At the r2SCAN shifted to the HSE06 gap+SOC level, SrBi4Ti4O15 [Cmc21, No. 36] shows a static index of refraction (electronic only) of 2.36, a high-frequency dielectric constant ε∞ of 5.58, a refractive index at 589 nm of 2.45, a long-wavelength Δn of 0.061, a Δn(589 nm) of 0.073 and an Abbe no. of 21.
At the r²SCAN level, MgPt [Pm-3m] shows an enthalpy of formation of -0.88 eV per atom. Experiment gives MgPt (P213) a formation enthalpy of -157 kJ/mol (give or take 0.022, at 298 K, by solution calorimetry).
According to r²SCAN, VIr3Ga2 [P4/mmm, No. 123] has an abs(CQ) for Ga of 9.28 MHz and a highest-frequency Ga NQR line of 4.64 MHz.
At the r²SCAN level, Sc4PdAg [F-43m, No. 216] shows a Sc–Pd nearest-neighbor distance of 2.70 Å and a Sc–Ag nearest-neighbor distance of 2.91 Å.
According to r²SCAN, Dy4Bi2S9 [Pnma] has a DOS effective mass md* of the conduction band of 0.80 m₀, an effective density of states at the conduction band edge at 300 K of 1.8e+19 cm⁻³, an energy difference between the first and second conduction bands of 0.00 eV, a mh of 1.1 m₀, a density-of-states mass md* for holes of 1.7 m₀ and an effective density of states in the valence band at 300 K of 5.5e+19 cm⁻³.
According to GW (G0W0@r2SCAN), ordered GeSe1.5S0.5 [Cm, No. 8] has a calculated lowest direct bandgap of 2.78 eV, a Z_VBM of 0.76, a CBM quasiparticle weight Z of 0.79, a bandgap calculated with spin–orbit coupling (SOC) of 2.62 eV and a calculated SOC-corrected minimum direct gap of 2.78 eV.
According to r²SCAN, Sr2Rh6As5 [I4/mmm] has a bulk modulus B of 95 GPa.
At the r²SCAN level, CaNi5Sb3 [Cmcm, No. 63] shows an average volume of calcium atoms by Bader partitioning of 15.0 Å³, an average volume of nickel atoms by Bader partitioning of 13.9 Å³ and an average volume of antimony atoms by Bader partitioning of 23.7 Å³.